Simulation summary

Mn6SnGeC2 in P4/mmm (-3% biaxial strain in the (001) plane) was studied in PBEsol, where its lattice constant a equals 3.679 Å, its lattice constant c equals 7.712 Å, its density equals 8.668 g/cm³, its mean distance to the nearest neighbour equals 2.011 Å, its shortest distance from Mn to its first shell of neighbours equals 1.842 Å and its longest distance from Mn to its first shell of neighbours equals 1.933 Å. NiAu3Pb2 in Pmna was studied in PBE, where its lattice constant a equals 5.875 Å, its lattice constant b equals 5.541 Å and its lattice constant c equals 7.593 Å. N2TiW in P3m1, trigonal was studied in PBEsol, where its lattice constant a equals 3.028 Å, its lattice constant c equals 5.863 Å, its density equals 9.264 g/cm³ and its mean distance to the nearest neighbour equals 1.934 Å. LaLuAl2O6 in R32 was studied in PBEsol, where its lattice constant a equals 5.285 Å, its lattice constant c equals 12.80 Å, its density equals 7.463 g/cm³, its mean distance to the nearest neighbour equals 1.971 Å, its shortest distance from La to its first shell of neighbours equals 2.366 Å and its longest distance from La to its first shell of neighbours equals 2.366 Å. Ge2SbScTe5 in P3m1, trigonal (under biaxial strain of -1.5% in the (0001) plane) was studied in rev-vdW-DF2, where its lattice constant a equals 4.151 Å, its lattice constant c equals 17.27 Å, its density equals 6.121 g/cm³, its mean distance to the nearest neighbour equals 2.916 Å, its shortest distance from Te to its first shell of neighbours equals 2.874 Å and its longest distance from Te to its first shell of neighbours equals 3.256 Å. Within r²SCAN, AlCTi2 MAX phase is found to have a lattice constant a of 3.058 Å, a lattice constant c of 13.71 Å, a density of 4.031 g/cm³ and a mean distance to the nearest neighbour of 2.300 Å. In the lab, AlCTi2 (P63/mmc) shows a = 3.056, c = 13.623 Å and a density of 4.1 g/cm³ (211 MAX phase). Within LDA, AsCd2O7V in Cm, monoclinic is found to have a lattice constant a of 6.856 Å, a lattice constant b of 8.934 Å, a lattice constant c of 4.934 Å, a density of 5.200 g/cm³ and a mean distance to the nearest neighbour of 1.791 Å. Mn2Nb2ScTa in Imm2, orthorhombic was studied in PBEsol, where its lattice constant a equals 5.095 Å, its lattice constant b equals 5.383 Å, its lattice constant c equals 6.947 Å, its density equals 9.091 g/cm³, its mean distance to the nearest neighbour equals 2.633 Å and its shortest distance from Nb to its first shell of neighbours equals 2.530 Å. brizziite (sodium antimonate) (under biaxial strain of -1% in the (0001) plane) was studied in PBEsol, where its lattice constant a equals 5.282 Å, its lattice constant c equals 16.12 Å, its density equals 4.931 g/cm³, its mean distance to the nearest neighbour equals 2.054 Å, its shortest distance from Sb to its first shell of neighbours equals 1.991 Å and its longest distance from Sb to its first shell of neighbours equals 2.021 Å. Experimentally, unstrained NaSbO3 (E2_2 (ilmenite type), R-3) has a = 5.33, c = 15.98 Å. Experimentally, unstrained NaSbO3 (R-3) has a density of 4.8 g/cm³ (powder, commercial grade, about 95% pure). Within PBE, Cd2STe in P3m1 is found to have a lattice constant a of 4.438 Å, a lattice constant c of 7.286 Å, a density of 5.137 g/cm³ and a mean distance to the nearest neighbour of 2.648 Å. Within PBE, CoNi2RuSi8 in Cm, monoclinic is found to have a lattice constant a of 12.89 Å, a lattice constant b of 3.833 Å, a lattice constant c of 6.719 Å, a density of 5.100 g/cm³, a mean distance to the nearest neighbour of 2.337 Å and a β of the conventional cell of 99.87 °. MoO6W in P2_1/m, monoclinic (under biaxial strain of -1% in the (001) plane) was studied in PBEsol, where its lattice constant a equals 3.924 Å, its lattice constant b equals 5.249 Å, its lattice constant c equals 10.70 Å, its density equals 5.663 g/cm³, its mean distance to the nearest neighbour equals 1.818 Å and its shortest distance from O to its first shell of neighbours equals 1.719 Å. Cu2KNbSe4 in Ama2, orthorhombic (under biaxial strain of -2.4% in the (001) plane) was studied in PBE, where its lattice constant a equals 7.648 Å, its lattice constant b equals 18.86 Å, its lattice constant c equals 5.776 Å, its density equals 4.585 g/cm³, its mean distance to the nearest neighbour equals 2.561 Å and its shortest distance from Nb to its first shell of neighbours equals 2.420 Å. In experiments on Cu2KNbSe4 (Ama2), a = 7.645, b = 18.791, c = 5.663 Å (single crystal, 106 K, single-crystal X-ray diffraction, on the paper's own axes). GeN8Si5 in Pm, monoclinic (under biaxial strain of +0.75% in the (001) plane) was studied in PBEsol, where its lattice constant a equals 7.736 Å, its lattice constant b equals 2.961 Å, its lattice constant c equals 7.683 Å, its density equals 3.547 g/cm³, its mean distance to the nearest neighbour equals 1.745 Å and its shortest distance from N to its first shell of neighbours equals 1.721 Å. Bi3Sb in Cm, monoclinic was studied in PBE, where its lattice constant a equals 8.418 Å, its lattice constant b equals 4.533 Å, its lattice constant c equals 7.855 Å, its density equals 8.715 g/cm³, its mean distance to the nearest neighbour equals 3.050 Å and its β of the conventional cell equals 107.8 °. BaMg2O8V2 in R-3, rhombohedral was studied in PBE+U, where its lattice constant a equals 5.136 Å and its lattice constant c equals 22.89 Å. MgNiTb4 in F-43m, cubic was studied in PBE, where its lattice constant a equals 13.64 Å. Experiment gives it a = 13.621 Å (X-ray diffraction). Within PBEsol, AlIn2O6Sc in R3, rhombohedral (under biaxial strain of -2.4% in the (0001) plane) is found to have a lattice constant a of 5.149 Å, a lattice constant c of 14.37 Å, a density of 6.001 g/cm³, a mean distance to the nearest neighbour of 1.968 Å, a shortest distance from In to its first shell of neighbours of 2.081 Å and a longest distance from In to its first shell of neighbours of 2.258 Å. PbCdH4 in P4/mmm was studied in PBE, where its lattice constant a equals 3.756 Å, its lattice constant c equals 5.369 Å, its density equals 7.094 g/cm³ and its mean distance to the nearest neighbour equals 2.273 Å. MgO2Zn in P-4m2, tetragonal (at 12 GPa) was studied in PBEsol, where its lattice constant a equals 3.200 Å, its lattice constant c equals 4.282 Å, its density equals 4.609 g/cm³, its mean distance to the nearest neighbour equals 1.921 Å, its shortest distance from Mg to its first shell of neighbours equals 1.916 Å and its longest distance from Mg to its first shell of neighbours equals 1.916 Å. CSi7 in R3, rhombohedral (uniaxially strained by -0.5% along [11-20]) was studied in PBEsol, where its lattice constant a equals 8.751 Å, its lattice constant c equals 5.634 Å, its density equals 2.790 g/cm³, its mean distance to the nearest neighbour equals 2.076 Å, its shortest distance from Si to its first shell of neighbours equals 1.903 Å and its longest distance from Si to its first shell of neighbours equals 2.355 Å. barium hexafluorostannate (BaSnF6) in R-3, rhombohedral (under biaxial strain of +0.75% in the (0001) plane) was studied in r²SCAN, where its lattice constant a equals 7.441 Å, its lattice constant c equals 7.366 Å, its density equals 5.218 g/cm³, its mean distance to the nearest neighbour equals 2.086 Å, its shortest distance from Ba to its first shell of neighbours equals 2.808 Å and its longest distance from Ba to its first shell of neighbours equals 2.908 Å. Experiment gives unstrained BaSnF6 (R-3) a = 7.428, c = 7.418 Å (single crystal, single-crystal X-ray diffraction). Within r²SCAN, GeSi in Imm2, orthorhombic is found to have a lattice constant a of 3.925 Å, a lattice constant b of 11.76 Å, a lattice constant c of 5.543 Å, a density of 3.922 g/cm³, a mean distance to the nearest neighbour of 2.375 Å and a shortest distance from Si to another atom of 2.349 Å. ThPd2Si2 in I4/mmm (+1.6% biaxial strain in the (001) plane) was studied in r²SCAN, where its lattice constant a equals 4.286 Å, its lattice constant c equals 9.850 Å, its density equals 9.194 g/cm³, its mean distance to the nearest neighbour equals 2.596 Å, its shortest distance from Si to its first shell of neighbours equals 2.369 Å and its longest distance from Si to its first shell of neighbours equals 2.495 Å. Within PBE, Ge3Ni8Si in P-6m2, hexagonal (at 8 GPa) is found to have a lattice constant a of 3.954 Å, a lattice constant c of 9.980 Å, a density of 8.792 g/cm³, a mean distance to the nearest neighbour of 2.346 Å, a shortest distance from Ni to its first shell of neighbours of 2.283 Å and a longest distance from Ni to its first shell of neighbours of 2.638 Å. zirconium trichloride (ZrCl3) in P6_3/mcm, hexagonal was studied in PBE+D3(BJ), where its lattice constant a equals 6.299 Å, its lattice constant c equals 5.996 Å, its density equals 3.185 g/cm³, its mean distance to the nearest neighbour equals 2.539 Å, its shortest distance from Zr to its first shell of neighbours equals 2.539 Å and its longest distance from Zr to its first shell of neighbours equals 2.539 Å. In experiments on ZrCl3 (P63/mcm), a = 6.38 Å (β-TiCl3 type, X-ray diffraction). In experiments on ZrCl3 (hexagonal), the density is 3 g/cm³. Ga2SeTe in P-6m2, hexagonal was studied in PBE+D3(BJ), where its lattice constant a equals 3.933 Å, its lattice constant c equals 16.26 Å, its density equals 5.274 g/cm³, its mean distance to the nearest neighbour equals 2.512 Å, its shortest distance from Te to its first shell of neighbours equals 2.640 Å and its longest distance from Te to its first shell of neighbours equals 2.640 Å. Within PBEsol, NbWMo in P3m1 (-2% biaxial strain in the (0001) plane) is found to have a lattice constant a of 4.394 Å, a lattice constant c of 2.828 Å, a density of 13.09 g/cm³, a mean distance to the nearest neighbour of 2.701 Å, a shortest distance from Mo to its first shell of neighbours of 2.699 Å and a longest distance from Mo to its first shell of neighbours of 2.828 Å. Within PBE, Co3Ir in Pm-3m, cubic is found to have a lattice constant a of 3.625 Å, a density of 12.86 g/cm³ and a mean distance to the nearest neighbour of 2.564 Å. Within PBE, B4Lu4Ni13 in Cmmm, orthorhombic is found to have a lattice constant a of 11.82 Å, a lattice constant b of 12.07 Å and a lattice constant c of 3.838 Å. Within r²SCAN, In2Ga2P2SbAs in Pm (Pm order with 62% unlike pairs) is found to have a lattice constant a of 6.817 Å, a lattice constant b of 4.163 Å, a lattice constant c of 7.217 Å, a density of 5.088 g/cm³ and a mean distance to the nearest neighbour of 2.462 Å. La2OSe2 in P2_1/c, monoclinic (under biaxial strain of -1.6% in the (001) plane) was studied in PBEsol, where its lattice constant a equals 8.739 Å, its lattice constant b equals 7.277 Å, its lattice constant c equals 7.463 Å, its density equals 6.411 g/cm³, its mean distance to the nearest neighbour equals 2.616 Å and its shortest distance from La to its first shell of neighbours equals 2.375 Å.